DFT results

NaCrO2 (sodium chromite) in C2/m; PBE (remark: doubtful); electron effective mass: 1.23 m0
Cu3AsSe4 in I-42m, at 1.5 GPa; r2SCAN; D(E) averaged from about 0.2 eV below to about 0.2 eV above EF: 0.237 states/eV per atom
ordered Ge0.75Si0.25 in P-4m2; PBE; Debye characteristic temperature from elastic data: 390.3 K
ordered In0.4Sc0.6N in Immm; PET-OMAD-S (machine-learned potential); shear modulus (VRH average): 113.6 GPa; Hill-averaged Young's modulus: 283.9 GPa
Sr2SnZrO6 in Amm2, at 2 GPa; HSE06@PBE; computed lowest direct bandgap: 4.554 eV
hcp copper, +1.6% biaxial strain in the (0001) plane, other dimensions held; LDA (VWN); computed energy gap: 0.0 eV [observed: unstrained Cu (Fm-3m): band gap 0 eV (a metal, no gap)]
SnNb2S6 in P-3m1, on the lattice of SnPt2S6; PBE+D3(BJ) (remark: without LO-TO splitting); highest-frequency Γ mode without LO–TO splitting: 361 cm^-1
YSc in P-6m2, -2.4% biaxial strain in the (0001) plane; SCAN; average volume per atom: 28 A^3/atom